Simulation summary

r2SCAN + SOC run on intermetallic La2Ni9In in Cmmm finished: magnetocrystalline anisotropy energy per unit volume = 0.067 MJ/m³, anisotropy energy E_ani = 0.025 meV per magnetic atom, net spin magnetization = 0.12 T
DFT-r2SCAN run on hafnium zirconium titanium nitride (Hf2ZrTiN) in P4/mmm finished: nearest-neighbour Hf–N distance = 2.21 Å, nearest-neighbour Zr–N distance = 2.27 Å, nearest-neighbour Zr–Ti distance = 3.13 Å
DFT-r2SCAN run on BaPd2Sn in Pmmn finished: D(EF) = 0.63 per eV per atom
r2SCAN+rVV10 run on Tl2LaCeSe4 in P2/m finished: formation enthalpy = -1.6 eV per atom
DFT-r2SCAN run on Li2H2Te in Immm finished: electron effective mass m* = 0.38 m_e
DFT-r2SCAN run on intermetallic ScRuIrSn in F-43m finished: Sc 3d electron count per atom (filled states) = 1.9, barycentre of the filled part of the Sc 3d band referenced to the Fermi energy = -3.11 eV, Ru 4d electron count per atom (filled states) = 7.6, barycentre of the filled part of the Ru 4d band referenced to the Fermi energy = -2.62 eV, Ir 5d electron count per atom (filled states) = 8.1, barycentre of the filled part of the Ir 5d band referenced to the Fermi energy = -3.50 eV
r2SCAN+U shifted to the HSE06 gap run on Fe3Ni2P6TeO24 in R3 finished: real part of the refractive index at 589 nm with the electric field perpendicular to c = 1.94, refractive index along the c axis at 589 nm = 1.89
r2SCAN+U run on CaFeVP4O14 in P1 finished: V/N = 13 Å³/atom
DFT-r2SCAN run on calcium magnesium rhodium phosphide (Ca2MgRh4P3) in P-4m2 finished: calculated Eg = 0.0 eV
DFT-r2SCAN run on barium magnesium platinum oxide (Ba3MgPt2O9) in P-3m1 finished: magnitude of ms(Pt) with SOC = 0.00 Bohr magnetons, total spin moment M_spin with spin–orbit coupling (SOC) = 0.00 μB per formula unit
r2SCAN+rVV10 run on C6H8O4Zn in P-1 finished: elastic stiffness C44 = 9.5 GPa, elastic stiffness C55 = 9.7 GPa, elastic stiffness C66 = 13.7 GPa, elastic stiffness C14 = 0.0 GPa, elastic stiffness C15 = 1.9 GPa, elastic stiffness C16 = 7.7 GPa
r2SCAN+U run on lithium manganese chromium oxide (LiMn2Cr3O8) in R3m finished: Mn 3d electron count per atom (filled states) = 5.0, centre of gravity of the occupied Mn 3d states with respect to the top of the valence band = -3.49 eV, Cr 3d electron count per atom (filled states) = 4.1, centre of gravity of the occupied Cr 3d states with respect to the top of the valence band = -2.28 eV, O 2p electron count per atom (filled states) = 5.0, centre of gravity of the occupied O 2p states with respect to the top of the valence band = -3.84 eV
DFT-r2SCAN run on intermetallic SrRuZn3 in Pm-3m finished: 400–700 nm absorption cross section per volume of a sphere in water in the small-particle limit = 23 μm²/μm³, 700–1350 nm absorption cross section per volume of a sphere in water in the small-particle limit = 17 μm²/μm³
DFT-r2SCAN run on NaMgF3 in Cmcm finished: V/N = 11 Å³/atom; vs measured: NaMgF3 (Pnma): volume 11.31 Å³/atom (diffraction)
r2SCAN+rVV10 run on C10H10CuN6O6 in P-1 finished: elastic stiffness C24 = -16.2 GPa, elastic stiffness C25 = -6.6 GPa, elastic stiffness C26 = -0.7 GPa, elastic stiffness C34 = -40.0 GPa, elastic stiffness C35 = -9.1 GPa, elastic stiffness C36 = 7.5 GPa
r2SCAN+U run on NiMn2P3O12 in C2 finished: formation enthalpy = -2.2 eV per atom
GW (G0W0 from r2SCAN) run on As2Se3 in R-3m finished: calculated minimum vertical gap between the valence and conduction bands = 0.75 eV, spectral weight of the quasiparticle peak at the VBM = 0.75, quasiparticle renormalization factor Z at the CBM = 0.77, calculated band gap in the presence of spin-orbit coupling = 0.68 eV, calculated lowest direct bandgap including spin-orbit interaction = 0.68 eV; vs measured: As2Se3 (amorphous): optical gap 1.7 eV (optical absorption edge); As2Se3 (phase not stated): smallest direct gap 2.0 eV (single crystal, 300 K, optical absorption)
DFT-r2SCAN run on calcium palladium arsenide (CaPdAs) in I4_1md finished: absorptive part of the interband relative permittivity at 3 eV = 8.5, absorptive part of the interband relative permittivity at 5 eV = 6.3
DFT-r2SCAN run on ordered Sr0.5Ca0.5Au in Amm2 finished: V/N = 27 Å³/atom
r2SCAN+U run on strontium nickel technetium oxide (Sr3NiTc2O9) in P-3m1 finished: average Bader charge of Sr = 1.65 e, average Bader charge of Ni = 1.40 e, average Bader charge of Tc = 2.31 e, average Bader charge of O = -1.22 e
r2SCAN+rVV10 run on intermetallic FrNa2Bi in Pmmn finished: electron effective mass m* = 0.07 m_e
r2SCAN+rVV10 run on TlNdP2S7 in P21/c finished: avg. Bader vol. (Tl) = 30.9 Å^3, avg. Bader vol. (Nd) = 18.8 Å^3, avg. Bader vol. (P) = 10.0 Å^3, avg. Bader vol. (S) = 28.1 Å^3
GW (G0W0 from r2SCAN) run on inverse trirutile Cr2WO6 in P42/mnm finished: calculated minimum vertical gap between the valence and conduction bands = 2.24 eV, calculated band gap in the presence of spin-orbit coupling = 1.99 eV, spectral weight of the quasiparticle peak at the VBM = 0.69, quasiparticle renormalization factor Z at the CBM = 0.74
DFT-r2SCAN run on intermetallic Hf3Zr2In2 in C2/m finished: unscreened free-carrier plasma energy ħω_p = 2.63 eV, lowest unscreened intraband plasma energy over electric-field directions = 2.40 eV, first (lowest) plasmon energy = 15.61 eV, quasi-static Q_LSPR (−ε1/ε2) at 633 nm = 0.02, solar-weighted absorptance of an optically thick sample = 43 %, daylight transmission at 10 nm thickness = 24 %
DFT-r2SCAN run on Cs3Rb4AgF8 in C2/m finished: nearest-neighbour Ag–F distance = 2.49 Å, nearest-neighbour Rb–F distance = 2.65 Å, nearest-neighbour Cs–F distance = 2.90 Å
DFT-r2SCAN run on intermetallic La4Pd3Pt in Pmm2 finished: formation enthalpy = -1.0 eV per atom
r2SCAN+U run on copper osmium fluoride (CuOsF6) in P-31c finished: avg. Bader vol. (Cu) = 11.1 Å^3, avg. Bader vol. (Os) = 10.7 Å^3, avg. Bader vol. (F) = 13.6 Å^3
GW (G0W0 from r2SCAN) run on cubic ZrOS finished: calculated minimum vertical gap between the valence and conduction bands = 4.49 eV, spectral weight of the quasiparticle peak at the VBM = 0.78, quasiparticle renormalization factor Z at the CBM = 0.79, calculated band gap in the presence of spin-orbit coupling = 3.77 eV, calculated lowest direct bandgap including spin-orbit interaction = 4.46 eV
r2SCAN+rVV10 shifted to the HSE06 gap run on C32H26O8 in P-1 finished: refractive index n for 589 nm light polarised at 18° to the c axis = 1.75, refractive index for 589 nm light polarised at an angle of 33° to the a-axis = 1.98, real part of the refractive index at 589 nm with the electric field 51° off the b axis = 2.13
DFT-r2SCAN run on scandium zinc germanide (ScZnGe2) in I4/mmm finished: average Bader charge of Sc = 1.50 e, average Bader charge of Zn = -0.02 e, average Bader charge of Ge = -0.74 e
r2SCAN+rVV10 run on MnN2Cl2 in C2/m finished: E above hull = 5 meV/atom, cohesive energy (E_coh) = 4.15 eV per atom, crystallographic density Dx = 2.39 g cm⁻³
r2SCAN+rVV10 run on C6H4Br5Mo2S4 in R-3 finished: Mo 4d electron count per atom (filled states) = 5.1, centre of gravity of the occupied Mo 4d states with respect to the top of the valence band = -2.92 eV, C 2p electron count per atom (filled states) = 3.1, H 1s electron count per atom (filled states) = 0.6, centre of gravity of the occupied H 1s states with respect to the top of the valence band = -7.81 eV, S 3p electron count per atom (filled states) = 3.8